Simulation summary

niobium arsenide [I4_1md, no. 109], -3% isotropic strain within the (100) plane; HSE03; calculated energy band gap 0.00 eV; vs observed: unstrained NbAs (I41md): band gap 0 eV (a metal, no gap)
Ce2SnPbO6 [R3, no. 146], +2% isotropic strain within the (0001) plane; PBEsol; (0001) out-of-plane strain -1.490 %
CuGaCl4 [P2/m, no. 10]; PBE+D3; mean atomic volume 21.4 Å³/atom; vs observed: CuGaCl4 (P-42c): volume 24.90 Å³/atom (288 K, diffraction)
ordered GaTe0.5Se0.5 [R3m, no. 160], uniaxially strained by +2.25% along [1-100]; PBE+D3(BJ); a 4.001 Å; length of lattice vector c 24.13 Å; density 5.223 g/cm³; average nearest-neighbor distance 2.515 Å; shortest Te nearest-neighbour distance 2.641 Å; longest center-to-vertex distance in the Te coordination polyhedron 2.651 Å